- YPt3 in Pm-3m, on the lattice of ScPt3: GGA-PBEsol resistivity ρ at 300 K 10 micro-ohm cm
- rock-salt LuS in Fm-3m, +1.5% biaxial strain in the (001) plane: GGA-PBE mean atomic volume 20 Å³/atom; vs experimental value: unstrained LuS (Fm-3m): volume 18.82 Å³/atom (diffraction)